First-principles data

formula	symmetry	case	theory	result	lab value
KLaTi₂O₆	#44	-	HSE06	unit-cell parameter a 5.507 Å; cell parameter along the b axis 7.764 Å; cell parameter along the c axis 5.523 Å; crystallographic density Dx 5.199 g/cm³; mean nearest-neighbour distance 2.041 Å	-
Ti₂Cr	#63	-	r²SCAN	unit-cell parameter a 3.068 Å; cell parameter along the b axis 12.82 Å; cell parameter along the c axis 4.594 Å; crystallographic density Dx 5.430 g/cm³; mean nearest-neighbour distance 2.455 Å; minimum first-shell distance around Cr 2.450 Å	-
BeZn₅SSe₅	#6	under 1 GPa pressure	r²SCAN	unit-cell parameter a 6.746 Å; cell parameter along the b axis 3.898 Å; cell parameter along the c axis 9.560 Å; crystallographic density Dx 5.038 g/cm³; mean nearest-neighbour distance 2.337 Å; minimum first-shell distance around Be 2.156 Å	-
Na4RaP2	R-3m	-1% uniaxial strain along [1-100]	HSE06	unit-cell parameter a 4.876 Å; cell parameter along the c axis 26.36 Å; crystallographic density Dx 3.464 g/cm³; mean nearest-neighbour distance 2.958 Å; minimum first-shell distance around Ra 3.547 Å; longest Ra–X distance (X = first-shell neighbor) 3.694 Å	-
NaLi2Se9	Imm2	-	r²SCAN	unit-cell parameter a 7.243 Å; cell parameter along the b axis 10.77 Å; cell parameter along the c axis 7.579 Å; crystallographic density Dx 4.201 g/cm³; mean nearest-neighbour distance 2.449 Å; mean shortest distance from Se to any other atom 2.298 Å	-
CaAl₂B₂O₇	#155	under 8 GPa pressure	r²SCAN	unit-cell parameter a 4.707 Å; cell parameter along the c axis 23.01 Å; crystallographic density Dx 2.568 g/cm³; mean nearest-neighbour distance 1.511 Å; minimum first-shell distance around Ca 2.303 Å; longest Ca–X distance (X = first-shell neighbor) 2.303 Å	-
CrIr₃	#221	[111] axis strained uniaxially by +2%	r²SCAN	unit-cell parameter a 3.824 Å; crystallographic density Dx 18.68 g/cm³; mean nearest-neighbour distance 2.683 Å; minimum first-shell distance around Cr 2.683 Å; longest Cr–X distance (X = first-shell neighbor) 2.725 Å; average strain perpendicular to the loading direction -0.301 %	unstrained CrIr3 (α', ordered Cu3Au type, Pm-3m): a = 3.801 Å
CdGaSbSe	#160	-3% (0001) biaxial strain	HSE06	unit-cell parameter a 4.205 Å; cell parameter along the c axis 21.73 Å; crystallographic density Dx 5.732 g/cm³; mean nearest-neighbour distance 2.542 Å; minimum first-shell distance around Sb 2.596 Å; longest Sb–X distance (X = first-shell neighbor) 2.785 Å	-
Al5N4P	Imm2	-	r²SCAN	unit-cell parameter a 3.228 Å; cell parameter along the b axis 16.46 Å; cell parameter along the c axis 4.500 Å; crystallographic density Dx 3.081 g/cm³; mean nearest-neighbour distance 1.938 Å; mean separation ⟨d⟩ between aluminum and its 2 closest neighbors 1.918 Å	-
YVO4	I41/amd	at 1.5 GPa	r²SCAN	unit-cell parameter a 7.101 Å; cell parameter along the c axis 6.282 Å; crystallographic density Dx 4.274 g/cm³; mean nearest-neighbour distance 1.805 Å; minimum first-shell distance around V 1.709 Å; longest V–X distance (X = first-shell neighbor) 1.709 Å	YVO4 (I41/amd) at ambient pressure: a = 7.116, c = 6.287 Å (powder XRD); YVO4 (zircon, I41/amd) at ambient pressure: density 4.25 g/cm³ (calculated from X-ray cell)
RbNaCdTe₂	#119	-	HSE06	unit-cell parameter a 4.771 Å; cell parameter along the c axis 15.59 Å; crystallographic density Dx 4.455 g/cm³; mean nearest-neighbour distance 3.167 Å	-
TaRu₅Al₄	#123	-	PBEsol	unit-cell parameter a 3.033 Å; cell parameter along the c axis 14.91 Å; crystallographic density Dx 9.616 g/cm³; mean nearest-neighbour distance 2.597 Å	-
HfPt₂Se₃Te₃	#156	-	r2SCAN+D3(BJ)	unit-cell parameter a 3.846 Å; cell parameter along the c axis 17.24 Å; crystallographic density Dx 8.936 g/cm³; mean nearest-neighbour distance 2.661 Å	-
AuCu₃Zn₄	#123	-	r²SCAN	unit-cell parameter a 3.872 Å; cell parameter along the c axis 7.091 Å; crystallographic density Dx 10.14 g/cm³; mean nearest-neighbour distance 2.592 Å	-
TiGaB	#187	+0.5% (0001) biaxial strain	PBEsol	unit-cell parameter a 3.538 Å; cell parameter along the c axis 3.327 Å; crystallographic density Dx 5.912 g/cm³; mean nearest-neighbour distance 2.240 Å; minimum first-shell distance around Ti 2.634 Å; longest Ti–X distance (X = first-shell neighbor) 2.634 Å	-
ordered CdS₀.₂₅Se₀.₅Te₀.₂₅	#160	-	r²SCAN	unit-cell parameter a 4.364 Å; cell parameter along the c axis 42.84 Å; crystallographic density Dx 5.410 g/cm³; mean nearest-neighbour distance 2.638 Å	-
gallium antimonide	-	-	r²SCAN	unit-cell parameter a 6.134 Å; crystallographic density Dx 5.510 g/cm³; mean nearest-neighbour distance 2.656 Å; mean separation ⟨d⟩ between antimony and its 4 closest neighbors 2.656 Å	a = 6.095 Å (zincblende), density 5.6137 g/cm³ (single crystal, 298 K)
Ga₄BP₄Sb	#160	under 3 GPa pressure	r²SCAN	unit-cell parameter a 3.783 Å; cell parameter along the c axis 46.99 Å; crystallographic density Dx 4.578 g/cm³; mean nearest-neighbour distance 2.298 Å; minimum first-shell distance around Ga 2.296 Å; longest Ga–X distance (X = first-shell neighbor) 2.482 Å	-
CaScZn₄	#47	+2% (001) biaxial strain	r²SCAN	unit-cell parameter a 3.405 Å; cell parameter along the b axis 4.480 Å; cell parameter along the c axis 7.612 Å; crystallographic density Dx 4.956 g/cm³; mean nearest-neighbour distance 2.681 Å; minimum first-shell distance around Ca 3.098 Å	-
ordered In₀.₅Al₀.₅Cl₃	#5	+0.5% (001) biaxial strain	HSE06+D3	unit-cell parameter a 6.256 Å; cell parameter along the b axis 10.83 Å; cell parameter along the c axis 6.383 Å; crystallographic density Dx 2.875 g/cm³; mean nearest-neighbour distance 2.356 Å; minimum first-shell distance around Cl 2.328 Å	-
NaSrHgBi	F-43m	-	r²SCAN	unit-cell parameter a 7.895 Å; crystallographic density Dx 7.022 g/cm³; mean nearest-neighbour distance 3.419 Å	-
lithium nitride	#221	-	PBEsol	unit-cell parameter a 3.856 Å; crystallographic density Dx 1.009 g/cm³; mean nearest-neighbour distance 1.928 Å; minimum first-shell distance around Li 1.928 Å; longest Li–X distance (X = first-shell neighbor) 1.928 Å	Li3N (P6/mmm): density 1.27 g/cm³
MoNi4	I4/m	-	r²SCAN	unit-cell parameter a 5.671 Å; cell parameter along the c axis 3.521 Å; crystallographic density Dx 9.698 g/cm³; mean nearest-neighbour distance 2.507 Å; minimum first-shell distance around Mo 2.517 Å; longest Mo–X distance (X = first-shell neighbor) 2.537 Å	a = 5.683, c = 3.592 Å (β, tetragonal)
NbRhSb	#216	-	r²SCAN	unit-cell parameter a 6.191 Å; crystallographic density Dx 8.891 g/cm³; mean nearest-neighbour distance 2.681 Å; mean separation ⟨d⟩ between antimony and its 4 closest neighbors 2.681 Å	-
trigonal selenium	-	under 2 GPa pressure	r2SCAN+D3(BJ)	unit-cell parameter a 4.085 Å; cell parameter along the c axis 5.069 Å; crystallographic density Dx 5.370 g/cm³	Se (hexagonal A8, P3121) at ambient pressure: a = 4.366, c = 4.954 Å; Se (α, blue, hexagonal, P3121) at ambient pressure: density 4.79 g/cm³ (293 K)
zirconium disulfide	#166	-3% (0001) biaxial strain	r2SCAN+D3(BJ)	unit-cell parameter a 3.564 Å; cell parameter along the c axis 18.18 Å; crystallographic density Dx 3.870 g/cm³; mean nearest-neighbour distance 2.540 Å; minimum first-shell distance around S 2.540 Å; longest S–X distance (X = first-shell neighbor) 2.540 Å	unstrained ZrS2 (phase not stated): density 3.87 g/cm³ (hexagonal)
2H-Si₀.₅Ge₀.₅	-	under 3 GPa pressure	r²SCAN	unit-cell parameter a 3.860 Å; cell parameter along the c axis 6.382 Å; crystallographic density Dx 4.061 g/cm³; mean nearest-neighbour distance 2.370 Å; minimum first-shell distance around Si 2.370 Å; longest Si–X distance (X = first-shell neighbor) 2.386 Å	-
LiGaSeS	#24	-	r²SCAN	unit-cell parameter a 5.657 Å; cell parameter along the b axis 5.787 Å; cell parameter along the c axis 10.54 Å; crystallographic density Dx 3.612 g/cm³; mean nearest-neighbour distance 2.360 Å; longest S–X distance (X = first-shell neighbor) 2.448 Å	-
bismuth tungstate	#41	under 4 GPa pressure	r²SCAN	unit-cell parameter a 5.448 Å; cell parameter along the b axis 16.16 Å; cell parameter along the c axis 5.430 Å; crystallographic density Dx 9.692 g/cm³; mean nearest-neighbour distance 1.986 Å; longest W–X distance (X = first-shell neighbor) 1.864 Å	Bi2WO6 (Aea2): a = 5.461 Å (nanostructure, powder XRD, on the paper's own axes); Bi2WO6 (Pca21) at ambient pressure: density 9.5 g/cm³
ZrPd₆Sb	#123	-	r²SCAN	unit-cell parameter a 5.680 Å; cell parameter along the c axis 3.999 Å; crystallographic density Dx 10.96 g/cm³; mean nearest-neighbour distance 2.809 Å	-
ZnSF	#5	-	r²SCAN	unit-cell parameter a 8.053 Å; cell parameter along the b axis 6.224 Å; cell parameter along the c axis 5.969 Å; crystallographic density Dx 3.252 g/cm³; mean nearest-neighbour distance 1.986 Å; mean separation ⟨d⟩ between sulfur and its 3 closest neighbors 2.241 Å	-
PdAg	#70	-	r²SCAN	unit-cell parameter a 5.657 Å; cell parameter along the b axis 5.661 Å; cell parameter along the c axis 7.994 Å; crystallographic density Dx 11.12 g/cm³; mean nearest-neighbour distance 2.828 Å; mean separation ⟨d⟩ between palladium and its 12 closest neighbors 2.828 Å	-